| crystal | symmetry | system | lab value | functional | remark | result |
|---|---|---|---|---|---|---|
| orthorhombic TaBiPb2O6 | No. 38 | under biaxial strain of +0.5% in the (001) plane | - | HSE06@PBE | doubtful: the step to a band edge, which was taken from another method's bands, may not hold here | calculated band gap 2.40 eV |
| GeSb2S2Te2 | - | sheet | - | PBE | doubtful | electron affinity 5.02 eV |
| rock-salt YAs | Fm-3m | - | - | revTPSS | - | bulk elastic modulus 79 GPa |
| tetragonal thulium nickel borocarbide | No. 139 | +3% [001]/[100] shear strain | - | PBE | - | density of states within about 0.2 eV of the Fermi energy 1.359 states/eV per atom; spin polarization near the Fermi level -77.92 %; largest local spin magnetic moment μ_spin 1.422 Bohr magnetons; strain-induced change in total energy 1.875 meV per atom; shear stress component 1.851 GPa |
| trigonal ordered In0.5Ga0.5Sb | No. 156 | - | - | PBE | - | ΔH_f -0.11 eV atom⁻¹ |
| HfZr3S8 | P1 | - | - | PBEsol | - | calculated direct band gap 0.966 eV |
| triclinic lithium orthogermanate | No. 2 | - | - | MACE-MPA-0 (machine-learned potential) | - | bulk elastic modulus 73 GPa |
| Ta3AlC2 | P63/mmc | +3.6% biaxial strain in the (0001) plane | unstrained Ta3AlC2 (P63/mmc): volume 13.32 Å³/atom (293 K, diffraction) | PBEsol | - | average volume per atom 13.6 Å3/atom |
| monoclinic LuYSi2O7 | No. 5 | - | - | PBE0@PBE | - | calculated direct band gap 7.415 eV |
| MoRu3 | P63/mmc | - | - | SevenNet-l3i5 (machine-learned potential) | - | average volume per atom 14.4 Å3/atom |
| cubic Al2Ti | No. 225 | - | Al2Ti (Cmmm): volume 16.09 Å³/atom (diffraction) | PBE | - | average volume per atom 19.9 Å3/atom |
| rhombohedral Sn2NiAu | No. 146 | - | - | PET-OMat-S (machine-learned potential) | - | average volume per atom 20.4 Å3/atom |
| monoclinic Sn3Mg2O8 | No. 12 | - | - | PBEsol | - | calculated direct band gap 2.533 eV |
| α-quartz silicon dioxide | - | - | band gap 9.0 eV (quartz, approximate) | HSE06@PBE | - | calculated band gap 7.67 eV |
| rhombohedral Ti3NbC4 | No. 166 | under biaxial strain of -2% in the (0001) plane | - | GFN1-xTB (tight binding) | - | strain-induced change in total energy 11.35 meV per atom; average in-plane stress (σ_xx + σ_yy)/2 (tensile > 0) -10.21 GPa |
| tetragonal CdBaSbF | No. 129 | - | - | PBEsol | - | ΔH_f -1.81 eV atom⁻¹ |